DFT results

- ScWN₃ in R3c: r2SCAN meta-GGA total (electronic + ionic) dielectric constant 67.1
- cubic CaGeO₃ perovskite in Pm3̄m: r2SCAN meta-GGA (remark: doubtful: two programs disagree under PBEsol) total (electronic + ionic) dielectric constant 38.2 [lab value: CaGeO3 (phase not stated): static permittivity = 8.9 (ceramic, at 10 GHz)]
- KIrS₂ in R3̄m: r2SCAN meta-GGA total (electronic + ionic) dielectric constant 9.6
- Al₅P₃As₂ in C2: DFT (PBEsol) total (electronic + ionic) dielectric constant 10.9
- Ca₂LaTaO₆ in R3̄: DFT (PBEsol) total (electronic + ionic) dielectric constant 29.0 [lab value: Ca2LaTaO6 (P21/c): static permittivity = 23 (ceramic, at microwave frequency)]
- Si₃CO₈ in C2: DFT (PBEsol) total (electronic + ionic) dielectric constant 4.8
- La₂Ti₂O₇ in C2/m: r2SCAN meta-GGA total (electronic + ionic) dielectric constant 12.4 [lab value: La2Ti2O7 (perovskite layer, P21): static permittivity = 60 (ceramic)]
- K2BaSrI6 in R3: r2SCAN meta-GGA total (electronic + ionic) dielectric constant 5.7
- B3P2Sb in Imm2: DFT (PBEsol) (remark: doubtful) total (electronic + ionic) dielectric constant 10.9
- AcSCl in F-43m, +1% biaxial strain in the (111) plane: r2SCAN meta-GGA total (electronic + ionic) dielectric constant 12.2
- Ge₂N₂O in Cc: DFT (PBEsol) total (electronic + ionic) dielectric constant 8.4
- GaRhF₆ in R3̄, with the lattice vectors of InRhF₆: r2SCAN meta-GGA total (electronic + ionic) dielectric constant 5.9
- TiSi6C7 in R3m: DFT (PBEsol) total (electronic + ionic) dielectric constant 13.3
- Mg₃Zn₂S₃Se₂ in R3m, 1 GPa: r2SCAN meta-GGA total (electronic + ionic) dielectric constant 7.3
- Si₃Ge₃N₈ in R3̄m: DFT (PBEsol) total (electronic + ionic) dielectric constant 14.9
- MgZn5O6 in P-3m1, at 12 GPa: r²SCAN+D3(BJ)-ATM total (electronic + ionic) dielectric constant 15.6
- Fr2RbH3 in I4/mmm: r²SCAN+D3(BJ)-ATM total (electronic + ionic) dielectric constant 9.8
- SrTaNO₂ in P4mm: DFT (PBEsol) (remark: doubtful) total (electronic + ionic) dielectric constant 51.7 [lab value: SrTaNO2 (alloy, I4/mcm): static permittivity = 80 (film, capacitance)]
- CsRb2BiF6 in R3, +1% biaxial strain in the (0001) plane: r2SCAN meta-GGA total (electronic + ionic) dielectric constant 6.6
- CsCuC₂ in P4₂/mmc, under uniaxial strain of +1.5% in the [110] direction, other dimensions fixed: DFT (PBEsol) total (electronic + ionic) dielectric constant 7.2
- Li₅PTe in P4/mmm: DFT (PBEsol) (remark: doubtful: two programs disagree under PBEsol) total (electronic + ionic) dielectric constant 23.7
- SrTiO₃ in P2₁/m, uniaxial strain ∥ [001]: -1.5%: DFT (PBEsol) total (electronic + ionic) dielectric constant 10.4 [lab value: unstrained SrTiO3 (perovskite, Pm-3m): static permittivity = 300 (298 K)]
- LiNbO3-type ZnTiO3 in R3c, +3% biaxial strain in the (0001) plane: r2SCAN meta-GGA total (electronic + ionic) dielectric constant 45.7 [lab value: unstrained ZnTiO3 (R-3): static permittivity = 21 (ceramic, microwave frequency)]
- BaSr2CaO4 in Cmmm, -2.4% biaxial strain in the (001) plane: r2SCAN meta-GGA total (electronic + ionic) dielectric constant 19.8